Within our DFT code (PBEsol), AlN: AlN with 3 N, 1 Sc and 1 Si added, and 2 Al removed, in charge state +1, structure 4ff747 is found to have an energy from the start of -0.57 eV.
Within VASP (PBEsol with hybrid band edges), aluminum-doped 4H-SiC with a doping concentration of 10^17.7 cm⁻³, grown at 2200 °C, an anion share of 1 and a hydrogen pressure of 10^−1 bar (remark: hydrogen from H2 or its compound with the anion, whichever gives it the lower chemical potential) is found to have a log10 of the holes per cm³ of 15.64, a log10 of the compensating charge per cm³ of 15.08, a log10 of the solubility per cm³ of 20.36 and a supersaturation of -1.90 eV.
Within r2SCAN, H in an interstitial position in BaAcAl$_{6}$ (space group Pmm2, orthorhombic) is found to have a binding energy of one added H atom of 0.60 eV, a volume that one added H atom takes up of -1.1 Å³ and a change of the cell's net moment with one H atom added of 0.00 μB.
Within LDA, He in an interstitial position in V$_{7}$W$_{3}$Si$_{6}$ (space group P$\bar{6}$2m, hexagonal) is found to have a binding energy of one added He atom of -1.77 eV, a volume that one added He atom takes up of 2.6 Å³ and a change of the cell's net moment with one He atom added of 0.00 μB.
Pt$_{3}$In/Re/Ir(111) under +1.2% strain at 150 °C was studied in RPBE harmonic vibrations, where its M-CO stretch of atop CO equals 429 cm⁻¹ and its C-O stretch of atop CO equals 2039 cm⁻¹.
TiW$_{2}$B$_{4}$ (space group Immm, orthorhombic) was studied in r2SCAN, where its formation energy equals -0.7 eV per atom.
NdAsO4 (space group P6222) was studied in r2SCAN, where its density equals 4.63 g/cm³ and its energy above competing phases equals 60 meV/atom.
Within r2SCAN, Sc$_{3}$AgO (space group Pm$\bar{3}$m, cubic) is found to have a magnetic moment of 0.0 μB per atom.
Tl substituting for Pb in Pb$_{3}$Ta$_{2}$Nb$_{2}$O$_{13}$ (space group Cm, monoclinic) was studied in r²SCAN, against HSE06's band edges, where its defect's acceptor level, above the valence-band top equals 1.26 eV and its defect's deepest level, from the nearer band edge equals 1.26 eV.
CaTh$_{2}$Cu$_{3}$Si$_{3}$ (space group P$\bar{6}$m2, hexagonal) was studied in r2SCAN, where its density equals 7.17 g/cm³, its energy above competing phases equals 5 meV/atom, its cohesive energy equals 5.03 eV/atom and its states at Fermi level equals 0.38 per eV per atom.
gallium-doped germanium with a dopant concentration of 10^20.35 cm⁻³, grown at 450 °C under a hydrogen partial pressure of 10^−3.5 bar was studied in VASP (PBEsol with hybrid band edges) (remark: in holes, at the solubility limit), where its log10 of the doping limit per cm³ equals 20.19.
Measurements on Cd2Ta2O7 (Fd-3m) find a volume of 12.71 Å³/atom (diffraction). Within r2SCAN, cadmium pyrotantalate (Cd$_{2}$Ta$_{2}$O$_{7}$) (space group Fd$\bar{3}$m, cubic) is found to have a volume of 13 Å³ per atom.